DFT results

rubidium cobalt fluoride (RbCoF3) (space group P4/mmm); DFT (r2SCAN); lattice constant a 4.080 Å; lattice constant c 4.124 Å; density 4.872 g/cm³; mean distance to the nearest neighbour 2.213 Å [lab value: RbCoF3 (perovskite, Pm-3m): density = 4.76 g/cm³]
phosphorus (P) (space group R-3m), at 2 GPa; HSE06+D3; lattice constant a 7.743 Å; lattice constant c 10.40 Å; density 2.286 g/cm³; mean distance to the nearest neighbour 2.176 Å; shortest distance from P to its first shell of neighbours 2.176 Å; longest distance from P to its first shell of neighbours 2.176 Å [lab value: P (white (cubic), I-43m) at ambient pressure: density = 1.82 g/cm³]
Sn9Si7 (space group P3m1), -1.5% biaxial strain in the (0001) plane; DFT (r2SCAN); lattice constant a 4.211 Å; lattice constant c 28.59 Å; density 4.784 g/cm³; mean distance to the nearest neighbour 2.566 Å; shortest distance from Si to its first shell of neighbours 2.348 Å; longest distance from Si to its first shell of neighbours 2.630 Å
Y2In4O9 (space group Cm); DFT (r2SCAN); lattice constant a 13.88 Å; lattice constant b 3.367 Å; lattice constant c 8.423 Å; density 6.739 g/cm³; mean distance to the nearest neighbour 2.155 Å; β of the conventional cell 102.1 °
IrTe6Br3 (space group R-3c), +0.75% uniaxial strain along [0001]; r2SCAN+rVV10; lattice constant a 14.76 Å; lattice constant c 9.919 Å; density 6.372 g/cm³; mean distance to the nearest neighbour 2.757 Å; shortest distance from Ir to its first shell of neighbours 2.681 Å; longest distance from Ir to its first shell of neighbours 2.681 Å [lab value: unstrained IrTe6Br3 (R-3c): a = 14.624, c = 9.848 Å (X-ray cell quoted from ICSD 423673)]
D03 SnNi3; DFT (r2SCAN); lattice constant a 5.869 Å; density 9.685 g/cm³; mean distance to the nearest neighbour 2.541 Å; shortest distance from Ni to its first shell of neighbours 2.541 Å; longest distance from Ni to its first shell of neighbours 2.541 Å [lab value: a = 5.98 Å (Fe3Al type (D0_3))]
CdAsI (space group P21/m); rVV10; lattice constant a 4.526 Å; lattice constant b 4.158 Å; lattice constant c 11.30 Å; density 5.008 g/cm³; mean distance to the nearest neighbour 2.698 Å; β of the conventional cell 101.5 °
Pt4GeTe5 (space group R-3m); DFT (r2SCAN); lattice constant a 3.977 Å; lattice constant c 48.21 Å; density 11.25 g/cm³; mean distance to the nearest neighbour 2.777 Å; shortest distance from Te to its first shell of neighbours 2.743 Å; longest distance from Te to its first shell of neighbours 2.915 Å
GaAlAg2Te4 (space group I-4); DFT (r2SCAN); lattice constant a 6.364 Å; lattice constant c 12.12 Å; density 5.570 g/cm³; mean distance to the nearest neighbour 2.674 Å
Ga4NAs3 (space group Cm), at 2.5 GPa; DFT (r2SCAN); lattice constant a 12.48 Å; lattice constant b 3.782 Å; lattice constant c 6.546 Å; density 5.660 g/cm³; mean distance to the nearest neighbour 2.190 Å; shortest distance from As to its first shell of neighbours 2.348 Å
NbTaN2 (space group Cm); DFT (r2SCAN); lattice constant a 13.27 Å; lattice constant b 3.161 Å; lattice constant c 5.463 Å; density 9.594 g/cm³; mean distance to the nearest neighbour 1.971 Å; β of the conventional cell 114.2 °
Rh (space group R-3m), at 4.5 GPa; DFT (r2SCAN); lattice constant a 2.680 Å; lattice constant c 19.67 Å; density 12.57 g/cm³; mean distance to the nearest neighbour 2.668 Å; shortest distance from Rh to its first shell of neighbours 2.668 Å; longest distance from Rh to its first shell of neighbours 2.696 Å [lab value: Rh (fcc, Fm-3m) at ambient pressure: density = 12.4 g/cm³ (293 K)]
GaAlZn4O7 (space group P63/mmc), -3% biaxial strain in the (0001) plane; DFT (r2SCAN); lattice constant a 3.070 Å; lattice constant c 33.72 Å; density 5.674 g/cm³; mean distance to the nearest neighbour 1.919 Å; shortest distance from Zn to its first shell of neighbours 1.931 Å; longest distance from Zn to its first shell of neighbours 1.976 Å
Cd3MgS2Se2 (space group R3m), +3% biaxial strain in the (0001) plane; hybrid DFT (HSE06); lattice constant a 4.016 Å; lattice constant c 37.35 Å; density 5.574 g/cm³; mean distance to the nearest neighbour 2.769 Å; shortest distance from Mg to its first shell of neighbours 2.696 Å; longest distance from Mg to its first shell of neighbours 2.784 Å
GeSi13 (space group Cm), +0.8% uniaxial strain along [010]; DFT (r2SCAN); lattice constant a 16.76 Å; lattice constant b 3.889 Å; lattice constant c 9.433 Å; density 2.548 g/cm³; mean distance to the nearest neighbour 2.357 Å; shortest distance from Ge to its first shell of neighbours 2.393 Å
dimanganese nitride (Mn2N) (space group Pnnm), -1% biaxial strain in the (001) plane; DFT (r2SCAN); lattice constant a 4.337 Å; lattice constant b 4.874 Å; lattice constant c 2.801 Å; density 6.949 g/cm³; mean distance to the nearest neighbour 1.953 Å; shortest distance from N to its first shell of neighbours 1.953 Å [lab value: unstrained Mn2N (phase not stated): density = 6.51 g/cm³ (X-ray)]